DFT results

Crystal & Space group & System & Theory & Mean atomic volume [Å3/atom] & lab value \\
\hline
ZnTe & F$\bar{4}$3m, cubic & +2% biaxial strain in the (001) plane & r2SCAN+D3(BJ) & 28.5 & unstrained ZnTe (F-43m): volume 28.08 Å³/atom (diffraction) \\
TiMoN2O2 & C2/m & +0.5% biaxial strain in the (010) plane & PET-OMat-S (machine-learned potential) & 12.9 & - \\
HfTiN & Cmmm, orthorhombic & +2.4% uniaxial strain along [010] & DFT (PBE) & 14.2 & - \\
CoFe & Cmmm & - & DFT (PBE) & 11.4 & CoFe (Pm-3m): volume 11.66 Å³/atom (diffraction) \\
CoNi$_{2}$Al$_{3}$ & P4/mmm, tetragonal & -1% biaxial strain in the (001) plane & EAM (force field) & 11.4 & - \\
InAlO$_{3}$ & R3c, rhombohedral & - & DFT (PBE) & 10.5 & - \\
WMo3S8 & Imm2 & -3% uniaxial strain along [001] & PET-OMat-S+D3(BJ) (machine-learned potential) & 17.2 & - \\
In$_{2}$GaAlSb$_{4}$ & Cm, monoclinic & +1.5% biaxial strain in the (001) plane & DFT (PBE) & 33.8 & - \\
CdCl2-type NiCl$_{2}$ & - & - & rev-vdW-DF2 & 19.4 & volume 20.31 Å³/atom (diffraction) \\
In$_{4}$TeSe$_{2}$S & P3m1, trigonal & -1.2% uniaxial strain along [1-100] & SevenNet-l3i5+D3(BJ) (machine-learned potential) & 30.3 & - \\
Ba$_{4}$Ti$_{3}$O$_{10}$ & Cmce, orthorhombic & -2.25% uniaxial strain along [010] & DFT (PBEsol) & 13.5 & - \\
ZrCr$_{2}$MoN$_{4}$ & P3m1, trigonal & P3m1 order with 6% unlike pairs & MACE-MPA-0 (machine-learned potential) & 9.9 & - \\